DFT results

Within LDA, P_N (next to 2 Nb and 4 Ta) in ordered Ta0.5Nb0.5N (Pmm2) (sublattice concentration 1/16) is found to have a density of states within about 0.4 eV of the Fermi energy of 0.111 states/eV per atom. Within r2SCAN, Si_Ga (site 1 of 2) in ordered Al0.75Ga0.25N (P3m1) (with 25% silicon) (remark: doubtful) is found to have a total spin magnetic moment of the cell of 0.131 μB and a largest on-site spin moment of 0.026 μB. Lu_Zr in MoS4Zr (Pmmn) (sublattice concentration 1/4) was studied in PET-MAD-S 1.6 (machine-learned potential) (remark: doubtful: it includes the strain energy of another functional's geometry), where its substitution energy equals 0.58 eV. Within r2SCAN, neutral Vac_Ta in C3Nb2Ta (P2/m) (vs. pure elements, 24 atoms/cell) is found to have an energy of formation of 4.65 eV. The (010) face of HfO4W (Cmmm) (10.4 Å thick) was studied in PET-OMat-S (machine-learned potential), where its surface energy equals 1.16 J/m^2. When AgAsCa (P-62m) is measured, the volume is 21.32 Å³/atom (diffraction). AgAsCa (P63/mmc) was studied in PBEsol, where its average volume per atom equals 21.7 Å³/atom. Experimentally, CsAlO2 (Fd-3m) has a = 8.098 Å (diffraction). CsAlO2 (Fd-3m) was studied in PBE, where its a equals 8.213 Å. Neutral Vac_Cu in sulvanite-type copper tantalum selenide (P-43m) (vs. pure elements, 32 atoms/cell) was studied in MACE-MPA-0 (machine-learned potential), where its energy of formation equals 0.70 eV. Within CHGNet 0.3.0 (machine-learned potential), the (10-10) surface of wurtzite GaN (P63mc) (8.4 Å film) is found to have a surface energy of 1.01 J/m^2. Within PBEsol, Cl6NiTi (R3) is found to have a theoretical energy band gap of 1.19 eV. alpha-tungsten was studied in PBEsol, where its density of states within about 0.4 eV of the Fermi energy equals 0.483 states/eV per atom. Neutral P_Ga (site 2 of 3) in ordered Ga0.6Al0.4P (Cm) (vs. pure elements, 30 atoms/cell) was studied in PET-OMat-S (machine-learned potential), where its energy of formation equals 2.60 eV.